CaSnO₂(OH)₂ (Fdd2, #43)
functional: r²SCAN+rVV10
shear elastic modulus: 64 GPa
tensile modulus: 164 GPa

Na₅Au₁₂ (I4̄m2, #119)
functional: r2SCAN meta-GGA
shear elastic modulus: 31 GPa
tensile modulus: 83 GPa

ZrAl₄C₄ (R3̄m, #166)
functional: r2SCAN meta-GGA
shear elastic modulus: 137 GPa
tensile modulus: 331 GPa

Ta₂BC (Pmmn, #59)
functional: r2SCAN meta-GGA
shear elastic modulus: 209 GPa
tensile modulus: 513 GPa

CoHfF₆ (R3̄, #148)
functional: r²SCAN+U
shear elastic modulus: 22.3 GPa
tensile modulus: 42 GPa

LaBC₅ (C2, #5)
functional: r2SCAN meta-GGA
shear elastic modulus: 100 GPa
tensile modulus: 252 GPa

Tm₂Zr₂O₅Te₂ (I4/mmm, #139)
functional: r²SCAN+rVV10
shear elastic modulus: 38 GPa
tensile modulus: 92 GPa

Lu₂IrIn₈ (P4/mmm, #123), spin-unpolarized
functional: r2SCAN meta-GGA
shear elastic modulus: 29 GPa
tensile modulus: 78 GPa

Ni₂PtGe (I4/mcm, #140)
functional: r2SCAN meta-GGA
shear elastic modulus: 71 GPa
tensile modulus: 192 GPa

Re₂Fe₃Si (P6₃/mmc, #194)
functional: r2SCAN meta-GGA
shear elastic modulus: 119 GPa
tensile modulus: 308 GPa

OsIr₄Cu₃ (P6̄m2, #187)
functional: r2SCAN meta-GGA
shear elastic modulus: 140 GPa
tensile modulus: 360 GPa

LiY₂CuSn₂ (P3m1, #156)
functional: r2SCAN meta-GGA
shear elastic modulus: 51.5 GPa
tensile modulus: 124 GPa

Th₂Ru₂Sn (Cmmm, #65), spin-unpolarized
functional: r2SCAN meta-GGA
shear elastic modulus: 43 GPa
tensile modulus: 113 GPa

AuGaBi (Cmce, #64)
functional: r2SCAN meta-GGA
shear elastic modulus: 14 GPa
tensile modulus: 39 GPa

calcite-type gallium borate
functional: DFT (PBE)
shear elastic modulus: 98.4 GPa
tensile modulus: 250 GPa

LaNi₄Al (Cmmm, #65)
functional: r2SCAN meta-GGA
shear elastic modulus: 58 GPa
tensile modulus: 153 GPa
expt.: LaNi4Al (alloy, P6/mmm): shear modulus 56.82 GPa (0 K, resonant ultrasound)